Task: estimate the PET-MAD-S 1.6 (machine-learned potential) result for corundum-type In2O3 (+4.5% shear, axes [1-100] and [0001]).
Answer: energy difference ΔE with respect to the unstrained lattice 5.329 meV per atom and shear stress σs 2.950 GPa

Task: estimate the DFT (PBE) result for Ta2O5 (space group Cm) (+1.6% strain along [001], no Poisson relaxation).
Answer: hole eff. mass (directional harmonic avg.) 2.277 m0, energy difference ΔE with respect to the unstrained lattice 2.970 meV per atom and uniaxial stress (+ tensile, − compressive) 4.894 GPa

Task: estimate the PET-MAD-S 1.6 (machine-learned potential) result for HfTeF2 (space group P4/mmm) (remark: without LO-TO splitting).
Answer: top zone-centre optical mode 395 1/cm

Q: What does DFT (PBEsol) give for TiYAl2O6 (space group I-42m)?
A: The calculated bandgap energy is 0.00 eV.

Task: estimate the SCAN result for WVC2 (space group Pmm2).
Answer: DOS within ~0.2 eV of EF 0.734 states/eV per atom and Fermi velocity averaged over the Fermi surface 2.926 10⁵ m/s

Task: estimate the rev-vdW-DF2 result for KNaPbN2 (space group P-4m2) (remark: doubtful).
Answer: DOS within ~0.2 eV of EF 0.162 states/eV per atom

Task: estimate the DFT (PBEsol) result for InSc2YN4 (space group R3m) (ε_biax = -3.6% in the (0001) plane, all other strains zero).
Answer: ⟨dNN⟩ 2.232 Å, minimum first-shell distance around In 2.260 Å and d_max from In to its first coordination shell 2.282 Å

In experiments on AlIn3P4 (alloy, P63mc), the band gap is 2.05 eV (nanostructure, 300 K, cathodoluminescence).
Task: estimate the TPSS result for AlIn3P4 (space group R3m).
Answer: calculated minimum direct energy gap 1.227 eV

Task: estimate the DFT (PBEsol) result for a sheet of SnS.
Answer: hole eff. mass (directional harmonic avg.) 0.157 m0

Q: What does DFT-LDA give for ReSSe (space group R3m)?
A: The lowest zone-center optical phonon frequency (negative if imaginary) is 149.8 1/cm.

Q: What does DFT (PBEsol) give for Ag2CsSbTe4 (space group I-42m)?
A: The cell volume per atom is 36.0 Å3/atom.

Task: estimate the PBE+D3(BJ) result for NbW2MoSe8 (space group Imm2) (at 4.5 GPa).
Answer: cell volume per atom 18.7 Å3/atom

Q: What does r2SCAN meta-GGA give for wurtzite H4NF (remark: doubtful)?
A: The hole eff. mass (directional harmonic avg.) is 7.313 m0.

Task: estimate the rSCAN result for Zn3Au (space group Pm-3m) (keeping the AuCu3 lattice) (remark: doubtful).
Answer: DOS within ~0.2 eV of EF 0.197 states/eV per atom

Task: estimate the HSE06 hybrid DFT result for TiZr2Ba3O9 (space group P4/mmm).
Answer: calculated minimum direct energy gap 3.386 eV

Task: estimate the DFT (PBE) result for Al2TiHf3C2 (space group P3m1) (remark: doubtful: it includes the strain energy of another functional's geometry).
Answer: formation energy per atom -0.72 eV/atom

Task: estimate the r2SCAN meta-GGA result for ZrN (space group P63/mmc) (+1.6% (0001) biaxial strain).
Answer: DOS within ~0.2 eV of EF 0.256 states/eV per atom, energy difference ΔE with respect to the unstrained lattice 11.04 meV per atom and average of the two in-plane principal stresses (tension taken as positive) 9.236 GPa

Measurements on GeO2 (P42/mnm) find a volume of 9.26 Å³/atom (diffraction).
Task: estimate the PET-OMat-S (machine-learned potential) result for rutile GeO2.
Answer: cell volume per atom 9.8 Å3/atom

Task: estimate the rSCAN result for Ag3As (space group P63/mmc).
Answer: formation energy per atom 0.11 eV/atom

Task: estimate the MACE-MPA-0 (machine-learned potential) result for NiCu2Se3 (space group P-6m2).
Answer: lowest zone-center optical phonon frequency (negative if imaginary) -96.96 1/cm

Measurements on unstrained RuGe (B20 cubic, P213) find a band gap of 0.15 eV (ceramic, electrical resistivity).
Q: What does DFT (PBE) give for FeSi-type RuGe (ε_biax = +2% in the (111) plane, all other strains zero) (remark: doubtful: the gap is so narrow that the bands may be crossed or inverted)?
A: The calculated minimum direct energy gap is 0.172 eV.

Task: estimate the PBE+U result for KEuCr4As4 (space group P4/mmm).
Answer: a-axis length 4.107 Å and unit cell dimension c 12.79 Å

Q: What does HSE06@PBE give for Nb2PbO6 (space group R3) (-1% (0001) biaxial strain)?
A: The calculated minimum direct energy gap is 4.660 eV.

Task: estimate the revPBE result for Cd3ZnSSe3 (space group Pm) (+2.4% biaxial strain in the (001) plane).
Answer: calculated bandgap energy 0.58 eV

Task: estimate the PET-OMat-S (machine-learned potential) result for HgAc4CdGe2 (space group R-3m).
Answer: cell volume per atom 31.5 Å3/atom

Task: estimate the DFT-LDA result for GeTeO4 (space group Cmmm).
Answer: conduction-band effective mass 0.88 m0

Task: estimate the DFT-LDA result for Ga2ScYO6 (space group P21/c) (-3% (001) biaxial strain).
Answer: conduction-band effective mass 0.40 m0

When unstrained SiC (27-layer polytype, R3m) is measured, the volume is 10.34 Å³/atom (diffraction).
Task: estimate the CHGNet 0.3.0 (machine-learned potential) result for 27R-SiC (+3.6% [1-100] uniaxial strain).
Answer: cell volume per atom 10.6 Å3/atom

Q: What does DFT (PBEsol) give for AuCuO2 (space group R-3m)?
A: The volumetric mass density is 8.498 g/cm³, the ⟨dNN⟩ is 1.901 Å, the a-axis length is 3.497 Å and the unit cell dimension c is 16.19 Å.

Q: What does DFT (PBEsol) give for MoP (space group P-6m2) (-3% strain along [11-20], no Poisson relaxation)?
A: The ⟨dNN⟩ is 2.413 Å, the minimum first-shell distance around P is 2.413 Å and the d_max from P to its first coordination shell is 2.425 Å.

Task: estimate the DFT (PBE) result for PdCo7Fe8 (space group P4/mmm).
Answer: DOS within ~0.4 eV of EF 0.753 states/eV per atom, spin polarisation near the Fermi level -61.57 % and largest local spin magnetic moment μ_spin 2.905 Bohr magnetons

Task: estimate the DFT (PBE) result for Ga6Se7 (space group P21/m).
Answer: volumetric mass density 4.903 g/cm³, ⟨dNN⟩ 2.519 Å, a-axis length 9.181 Å, b-axis length 3.801 Å, unit cell dimension c 19.16 Å and lattice parameter β (conventional cell) 100.5 °